* TiZrCN (R3m): hybrid DFT (HSE06) atomic volume 11.0 A^3/atom
* Cu (Fm-3m), +2% uniaxial strain along [110]: HISS calculated bandgap energy 0.00 eV [observed: unstrained Cu (Fm-3m): band gap 0 eV (a metal, no gap)]
* monoclinic AlInSe2Te (Cm): r²SCAN+rVV10 near-Fermi-level density of states (DOS, window half-width ≈ 0.2 eV) 0.046 states/eV per atom
* monoclinic ordered Ge0.25Si0.75 (C2/m): PET-OMat-S (machine-learned potential) isotropic average of the lattice thermal conductivity tensor at room temperature 52.78 W m-1 K-1, κl,avg (300 K, no isotope scattering) 58.63 W m-1 K-1 [observed: Ge0.25Si0.75 (alloy, amorphous): thermal conductivity 0.76 W/(m K) (film, differential 3-omega)]
* orthorhombic CoIrRuNb (Pmmm), biaxial ε∥ = +0.8%, (001) plane: HSE03+SOC atomic volume 13.7 A^3/atom
* monoclinic Mg2Si2P3As (C2): DFT (PBEsol) (remark: doubtful) εs 11.7
* monoclinic Ba2N2F (C2/c): DFT (LDA) (remark: doubtful: it includes the strain energy of another functional's geometry) formation energy per atom -1.86 eV/atom
* half-Heusler BiPtEr, biaxial ε∥ = -2%, (001) plane: HSEsol magnetic moment per atom 1.00 μB/atom
* orthorhombic ZnCdSeTe (I212121): PBEsol+D3(BJ) calculated bandgap energy 0.54 eV
* rhombohedral AlGa3As3P (R3m): PET-MAD-S 1.6 (machine-learned potential) isotropic average of the lattice thermal conductivity tensor at room temperature 28.22 W m-1 K-1, lattice thermal conductivity perpendicular to the c axis at room temperature 32.90 W m-1 K-1, κl,avg (300 K, no isotope scattering) 28.76 W m-1 K-1
* tetragonal CaLiSb (P4/nmm): DFT (LDA) calculated minimum direct band gap 0.816 eV
* orthorhombic PtY2Ge (Amm2): DFT (PBEsol) (remark: without LO-TO splitting) highest Γ-point phonon frequency 199 1/cm
* cubic Mo2TaTi (F-43m): BEEF-vdW compression modulus 200 GPa
* TaZr2S5Se (P3m1), on the lattice of TaMo2S5Se: BEEF-vdW near-Fermi-level density of states (DOS, window half-width ≈ 0.2 eV) 0.570 states/eV per atom
* In2Al3PAs4 (I-4m2), +1.2% shear strain between [001] and [100]: DFT (PBEsol) (remark: doubtful) εs 13.4
* tetragonal Sc2CuAgSe4 (I-42m), +1.5% strain applied along the [001] axis: hybrid DFT (HSE06) calculated bandgap energy 2.33 eV
* orthorhombic ZnSr3O4 (Cmmm): DFT (LDA) electron effective mass 0.30 mₑ
* tetragonal CrRb2Br4 (I4/mmm): DFT (r2SCAN) a 5.332 Å, cell length c 16.72 Å, ρ_calc 3.791 g/cm3, mean NN distance 2.859 Å
* cubic GaSb: PET-OMat-S (machine-learned potential) (remark: without LO-TO splitting) highest Γ-point phonon frequency 212 1/cm [observed: highest zone-centre phonon 226 cm⁻¹ (by Raman scattering, on a bulk sample)]
* trigonal TlLiGeF6 (P312): hybrid DFT (HSE06) formation energy per atom -2.61 eV/atom
* zinc-blende MgSe, biaxial ε∥ = +2%, (110) plane: hybrid DFT (HSE06) calculated minimum direct band gap 3.388 eV [observed: unstrained MgSe (zinc blende, F-43m): band gap 4.05 eV (300 K)]
* MgPb3SeTe3 (R3m): DFT (r2SCAN) mh* (harmonic average over directions) 0.534 mₑ
* AuPd (I41/amd), on the lattice of PtPd: DFT (PBEsol) c-axis resistivity–mean free path product 10.37 10⁻¹⁶ Ω m²
* trigonal AlInScN3 (P3m1): OFR2 mh* (harmonic average over directions) 0.690 mₑ
* monoclinic GaK3P2O8 (C2/m): MACE-MPA-0 (machine-learned potential) formation energy per atom -2.33 eV/atom
* monoclinic ZnMg4SSeTe3 (Cm): hybrid DFT (HSE06) formation energy per atom -1.07 eV/atom
* monoclinic Ta3Ge5As (C2): optPBE-vdW formation energy per atom -0.13 eV/atom
* monoclinic Ca5AsP7 (Cm): PET-OMat-S (machine-learned potential) formation energy per atom -0.90 eV/atom
* Ga2AlBP4 (R3m): AK13 (remark: doubtful) ε∞ (isotropic average) 8.192, isotropically averaged refractive index n(λ → ∞) 2.862
* monoclinic Au2Ge2BiSb (Pm), +1% strain applied along the [001] axis: TM near-Fermi-level density of states (DOS, window half-width ≈ 0.2 eV) 0.458 states/eV per atom
* orthorhombic PdYMgSi2 (F222): LAK calculated bandgap energy 0.00 eV
* spinel In2CdO4, biaxial ε∥ = +2%, (110) plane: hybrid DFT (HSE06) calculated bandgap energy 2.35 eV